First-principles data

| Crystal | Functional | Elastic constant C12 [GPa] | Elastic constant C44 [GPa] | Largest spin moment on one atom [μB] | Poisson's ratio (Hill average) | Longitudinal speed of sound in a polycrystal [km/s] | Transverse speed of sound in a polycrystal [km/s] | expt. |
|---|---|---|---|---|---|---|---|---|
| fcc Ni | PBE | 160.7 | 133.0 | 0.659 | 0.292 | 6.066 | 3.285 | C12 152 GPa (single crystal, 293 K, adiabatic), C44 124 GPa (single crystal, resonant frequency in saturating field), ordered moment 0.62 μB (for Ni, neutron scattering), Poisson's ratio 0.3 (fcc, 298 K), longitudinal speed of sound 5700 m/s (293 K), transverse speed of sound 3080 m/s (fcc) |